First-principles data

PBEsol run on GeI2, sheet finished: calculated band gap = 2.03 eV
PET-OMat-S (machine-learned potential) run on orthorhombic Ti₂TaVSi₄ (#47), uniaxially strained by +1.2% along [100] finished: volume = 14.6 Å³/atom
PBE run on orthorhombic BaCaMg₂Zn₂ (#38), (100) biaxial strain, ε = +2% finished: volume = 27.2 Å³/atom
mBJ run on monoclinic GaAl₃S₆ (#8) finished: electron effective mass = 0.56 m_e
vdW-DF run on tetragonal MgCdGe₂P₄ (#82), (001) biaxial strain, ε = +1.2% finished: electron effective mass = 0.14 m_e
PET-MAD-S 1.6 (machine-learned potential) run on rock-salt SnP (remark: without LO-TO splitting) finished: highest zone-center phonon = 69 cm-1
MACE-MPA-0 (machine-learned potential) run on monoclinic MgSiO₃ (#12) (remark: without LO-TO splitting) finished: highest zone-center phonon = 951 cm-1 [experiment: MgSiO3 (R-3): highest zone-centre phonon = 802 cm⁻¹ (powder, 293 K, Raman spectroscopy)]
PBE+U run on monoclinic Eu₂CdB₂O₆ (#12) finished: volume = 12.9 Å³/atom
PBE run on monoclinic Nb₃WO₈ (#10), uniaxially strained by -2% along [010] (remark: doubtful) finished: energy relative to the unstrained cell = 3.904 meV/atom
PBEsol run on MgZn3O4 (Pmm2), -1% biaxial strain in the (001) plane finished: longest distance from O to its first shell of neighbours = 1.979 Å, strain normal to the (001) plane = 1.532 %
HSE06 run on HfS₂, free-standing 2D crystal finished: calculated smallest direct gap = 3.015 eV
PET-OMAD-S (machine-learned potential) run on rhombohedral NbTaAl₁₀ (#148) (remark: without LO-TO splitting) finished: highest zone-center phonon = 369 cm-1
PBEsol run on CdHgCu4Si2Se8 (Pm) finished: volume = 22.1 Å³/atom
PBE run on VAl5 (R-3c) finished: lattice constant a = 4.948 Å, lattice constant c = 26.10 Å, density = 3.346 g/cm³, mean distance to the nearest neighbour = 2.709 Å
PBE run on trigonal AuCu₉Ga₂ (#156), (0001) biaxial strain, ε = -1.6% finished: lattice constant a = 2.685 Å, lattice constant c = 25.51 Å, density = 9.469 g/cm³, mean distance to the nearest neighbour = 2.594 Å, shortest distance from Au to its first shell of neighbours = 2.685 Å, longest distance from Au to its first shell of neighbours = 2.811 Å
PBEsol run on Mg2Sc2AlGaO8 (Pm) finished: lattice constant a = 5.666 Å, lattice constant b = 3.270 Å, lattice constant c = 8.525 Å, density = 3.917 g/cm³, mean distance to the nearest neighbour = 1.944 Å, β of the conventional cell = 102.8 °